First-principles data

According to LDA, PtPdSi4 in P4/mmm (remark: without LO-TO splitting) has an ω_max(Γ) of 388 cm-1.
According to WC, Ca1 Pt1 Te1 in I4_1md, no. 109 has an enthalpy of formation of -1.0 eV/atom.
According to HSE06, Al1 Ga1 In4 N6 in P3m1, no. 156 has a calculated band gap of 1.3 eV.
According to HSE06, Cu1 Hf1 Ta1 in P4/mmm, no. 123 has a lowest optical phonon frequency at Γ (imaginary shown as negative) of 68.37 cm-1.
According to evGW0@PBEsol, Br1 I2 Li3 in I4/mmm, no. 139 has a calculated band gap of 6.1 eV.
According to optB88-vdW, Ba1 Pt2 Y1 in P4/mmm, no. 123 (keeping the CaYPt2 lattice) has a density of electronic states g(E) within roughly 0.2 eV on either side of the Fermi level of 0.388 states/eV per atom and an average electron speed at the Fermi level of 6.484 10⁵ m/s.
At the PET-OMAD-S (machine-learned potential) level, B1 C1 Na1 in P-6m2, no. 187 shows a Voigt–Reuss–Hill shear modulus of 90.51 GPa, a polycrystalline Young's modulus (Hill) of 234.9 GPa, a C11 of 497.5 GPa, a C12 of 182.4 GPa, a C13 of 51.35 GPa and a C33 of 286.1 GPa.
At the PBEsol level, Ag1 Ga1 Se4 Zn2 in I-42m, no. 121 (uniaxial [110] strain of +2.4%) shows an average volume per atom of 23 Å3/atom.
According to r2SCAN, Cd2 Hg2 Se1 Te3 in R3m, no. 160 has a lowest optical phonon frequency at Γ (imaginary shown as negative) of 17.92 cm-1, a direction-averaged lattice contribution to the thermal conductivity at 300 K of 1.102 W m-1 K-1, a κph(300 K) perpendicular to the c axis of 1.270 W m-1 K-1 and an isotopically pure lattice thermal conductivity κ_pure at 300 K, averaged over x, y and z of 1.107 W m-1 K-1.
According to rVV10, S5 Te3 Ti4 in P3m1, no. 156 has a density of electronic states g(E) within roughly 0.4 eV on either side of the Fermi level of 0.558 states/eV per atom.
According to LDA+SOC, At1 Bi1 S1 in P2_1/m, no. 11 has an enthalpy of formation of -0.3 eV/atom.
According to r2SCAN, Sb2 Zn1 in I4_122, no. 98 has a density of electronic states g(E) within roughly 0.2 eV on either side of the Fermi level of 0.065 states/eV per atom.
According to r2SCAN, Cu4Ni2Sn3Sb3 in R32 (+1% biaxial strain in the (11-20) plane) has an average volume per atom of 18 Å3/atom.
According to MACE-MPA-0 (machine-learned potential), rubidium dichloroiodide (RbICl2) in P6_3/mmc, no. 194 (keeping the KICl2 lattice) (remark: without LO-TO splitting) has an ω_max(Γ) of 331 cm-1.
At the PBEsol level, B2 AlRu shows a density of electronic states g(E) within roughly 0.4 eV on either side of the Fermi level of 0.762 states/eV per atom, a Voigt–Reuss–Hill shear modulus of 115.9 GPa, a polycrystalline Young's modulus (Hill) of 295.9 GPa, a C11 of 340.4 GPa, a C12 of 160.3 GPa and a C44 of 137.3 GPa. In experiments on AlRu (Pm-3m), the shear modulus is 106 GPa (polycrystal, experimental column of Table 8) and the Young's modulus is 267 GPa (B2).
At the PBEsol level, C2 N3 Ta2 V3 in P-6m2, no. 187 shows a calculated band gap of 0.0 eV.
At the mBEEF level, Bi1 Cs1 F6 Rb2 in R3, no. 146 shows a calculated band gap of 5.2 eV.
At the MS2 level, Ag2 Ga2 S3 Te1 in C2, no. 5 (+0.75% (010) biaxial strain) shows a calculated minimum vertical band gap of 1.123 eV.
According to GFN1-xTB (tight binding), Ge1 Si1 Sn2 in P-4m2, no. 115 has a Voigt–Reuss–Hill shear modulus of 17.71 GPa, a polycrystalline Young's modulus (Hill) of 48.76 GPa, a C11 of 90.29 GPa, a C12 of 54.13 GPa, a C13 of 55.45 GPa and a C33 of 83.35 GPa.
According to r2SCAN, B2 YZn (at 1 gigapascals) has a density of electronic states g(E) within roughly 0.2 eV on either side of the Fermi level of 0.921 states/eV per atom and an average electron speed at the Fermi level of 3.719 10⁵ m/s.
At the LDA level, Ti3Co2Cu in P4/mmm shows a density of electronic states g(E) within roughly 0.4 eV on either side of the Fermi level of 1.263 states/eV per atom and a highest spin moment of any atom of 0.000 μ_B.
According to HSE06, Al3 La1 Pt1 in I4mm, no. 107 has a density of electronic states g(E) within roughly 0.2 eV on either side of the Fermi level of 0.388 states/eV per atom, a Voigt–Reuss–Hill shear modulus of 49.82 GPa, a polycrystalline Young's modulus (Hill) of 127.7 GPa, a C11 of 160.6 GPa, a C12 of 47.96 GPa and a C13 of 75.12 GPa.
At the HSE06 level, In5 P2 Sb3 in I-4m2, no. 119 shows a calculated minimum vertical band gap of 0.336 eV.
At the mBJ level, As2 B5 P1 Sb2 in Imm2, no. 44 shows a harmonic mean of the directional hole effective masses of 0.260 m_0.
According to r2SCAN+SOC, C1 Hf2 N3 Nb2 in P4/mmm, no. 123 has a density of electronic states g(E) within roughly 0.2 eV on either side of the Fermi level of 0.398 states/eV per atom.
According to r2SCAN, Ta2 Ti2 W1 in I4mm, no. 107 has a density of electronic states g(E) within roughly 0.2 eV on either side of the Fermi level of 1.625 states/eV per atom, a Drude plasma energy ħω_p averaged over directions of 5.868 eV, an unscreened plasma energy in the basal plane of 6.622 eV, an ωp ∥ c of 3.949 eV, a product of resistivity and electron mean free path, averaged over directions of 5.398 10⁻¹⁶ Ω m² and a ρλ perpendicular to the c-axis of 4.317 10⁻¹⁶ Ω m².
According to r2SCAN, Mo2 Ru2 W1 in Fmm2, no. 42 has a ρ of 12.65 g cm⁻³, an average distance from each atom to its closest neighbor of 2.615 angstrom and a mean bond length at the Ru site for 14-fold coordination of 2.902 angstrom.
At the PBE0 level, Al1 In3 P3 Sb1 in Pm, no. 6 shows a calculated minimum vertical band gap of 1.539 eV.
According to SCAN0, F1 Na3 Te1 in Pm-3m, no. 221 has a calculated band gap of 4.3 eV.
According to TASK, Mn1 O4 Pt1 in I4_1md, no. 109 has a density of electronic states g(E) within roughly 0.4 eV on either side of the Fermi level of 0.281 states/eV per atom and a highest spin moment of any atom of 3.023 μ_B.
At the PBEsol level, Cd4 Mg1 Se5 Te1 Zn1 in Cm, no. 8 (remark: without LO-TO splitting) shows an ω_max(Γ) of 290 cm-1.
According to r2SCAN, Hf4InGa in C2/m (on the lattice of Ti4InGa) (remark: doubtful: it relaxed to a cell whose proportions differ from the given one's by over 8%) has a lowest optical phonon frequency at Γ (imaginary shown as negative) of 51.31 cm-1.